r²SCAN gives MgBe<sub>4</sub>O<sub>5</sub> in I-4, No. 82 a shear modulus of 117 GPa and a Young's modulus of 293 GPa.
r²SCAN gives LiYS<sub>2</sub> in Cm, No. 8 a density of 3.19 g/cm³, an energy above competing phases of 34 meV/atom and a cohesive energy of 4.99 eV/atom.
r²SCAN gives KRhTlH<sub>7</sub> in Cm, No. 8 a formation energy of -0.1 eV/atom.
PBE predicts that LiMgAuSn in F-43m, No. 216 has a density of 7.43 g/cm³, a cohesive energy of 2.66 eV/atom and a states at Fermi level of 0.20 per eV per atom.
r²SCAN predicts that Cs2BaSn6 in P-3m1 has a formation energy of -0.4 eV/atom.
HSEsol gives Cs<sub>3</sub>Si<sub>3</sub>P<sub>5</sub> in Pmm2, No. 25 a formation energy of -0.4 eV/atom.
r²SCAN predicts that zinc-blende cadmium(II) telluride has a volume of 35 Å³/atom. As measured, it has a volume of 34.01 Å³/atom (diffraction).
HSE06 gives glaserite-type K3Na(SeO4)2 in P-3m1 a theoretical band gap of 6.0 eV.
r2SCAN+rVV10 gives GdBrCl in R3m (remark: the magnetic order is undecided) a largest atomic moment of 7.30 μB, a magnetisation of 1.12 T and a lead of parallel spins over the best other order of 1 meV per magnetic atom.
r²SCAN gives Pd<sub>2</sub>IrSb in Fm-3m, No. 225 a density of 13.52 g/cm³, an energy above competing phases of 437 meV/atom, a cohesive energy of 4.38 eV/atom and a states at Fermi level of 0.76 per eV per atom.
HSE06 predicts that wurtzite GaP in P63mc has a net magnetic moment of 0.0 μB/atom.
r2SCAN+rVV10 predicts that RbOH·H<sub>2</sub>O in Cmc2<sub>1</sub>, No. 36 has a density of 2.93 g/cm³, an energy above competing phases of 19 meV/atom and a cohesive energy of 3.57 eV/atom.
r2SCAN+rVV10 predicts that TiO(IO<sub>3</sub>)<sub>2</sub> in Cmc2<sub>1</sub>, No. 36 has a theoretical least direct gap of 2.85 eV.
r²SCAN gives LiAgO<sub>2</sub> in C2/m, No. 12 a theoretical least direct gap of 1.18 eV.
r2SCAN+U gives dicobalt trioxide (Co<sub>2</sub>O<sub>3</sub>) in P-1, No. 2 a density of 5.99 g/cm³. Experiment gives Co2O3 (phase not stated) a density of 5.18 g/cm³ (given as specific gravity).
PBE gives Rb<sub>2</sub>LiNdH<sub>5</sub> in P4/nmm, No. 129 a formation energy of -0.3 eV/atom.
r²SCAN predicts that ReAlGe in I4mm, No. 107 has a net magnetic moment of 0.0 μB/atom.
r2SCAN+rVV10 predicts that TiCl2F in P42/mmc has a largest altermagnetic splitting of 0.30 eV, a mean altermagnetic splitting of 0.096 eV and a lead of the best altermagnetic order over the best other of 0.1 meV per magnetic atom.
HSEsol gives MgInGaTe<sub>4</sub> in I-4, No. 82 a net magnetic moment of 0.0 μB/atom.
a test of r2SCAN's magnetic order (no splitting calculated) predicts that CuO in P42/m has a mean altermagnetic splitting in HSE06 of 0.000 eV.
r2SCANh predicts that La<sub>2</sub>NCl<sub>2</sub>F in Ibam, No. 72 has a theoretical band gap of 3.7 eV.
r2SCAN+rVV10 predicts that calcium iodate (Ca(IO<sub>3</sub>)<sub>2</sub>) in P-3, No. 147 has a volume of 15 Å³/atom. Measurements on Ca(IO3)2 (P21/c) find a volume of 15.66 Å³/atom (diffraction).
r2SCAN+rVV10 predicts that VMoO5F in Pm has a bulk modulus of 49 GPa.
r2SCAN+rVV10 predicts that MnWCl<sub>7</sub> in P1, No. 1 has a spin polarisation of a current along its best direction of 0.0 %, a largest altermagnetic splitting of 0.00 eV and a mean altermagnetic splitting of 0.000 eV.
PBEsol+U+V (U and V by linear response) predicts that calcite-type cobaltous carbonate has a largest moment of an atom by PBEsol+U+V of 2.65 μB.
HSE06 predicts that AgSbI<sub>4</sub> in P2/m, No. 10 has a theoretical least direct gap of 1.94 eV.
PET-OMat, quasi-harmonic to first order, on a structure that the potential relaxed and DFT didn't predicts that UW<sub>2</sub>B<sub>6</sub> in R-3m, No. 166 has a thermal expansion along c at 300 K by a learned potential of 5.3 10⁻⁶/K.
PBE gives V3OS in Cmcm a shear modulus of 59 GPa and a Young's modulus of 163 GPa.
r²SCAN gives Cr<sub>3</sub>B<sub>4</sub> in Immm, No. 71 (spin-paired calculation) a shear modulus of 229 GPa and a Young's modulus of 554 GPa.
HSE06 predicts that Ag<sub>2</sub>CuTaSe<sub>4</sub> in P-42m, No. 111 has a theoretical least direct gap of 2.92 eV.
PBE predicts that Li2Si2O5 in Ccc2 has a net magnetic moment of 0.0 μB/atom.
r²SCAN predicts that Au<sub>4</sub>In<sub>3</sub>Sn<sub>5</sub> in P2<sub>1</sub>, No. 4 has a net magnetic moment of 0.0 μB/atom.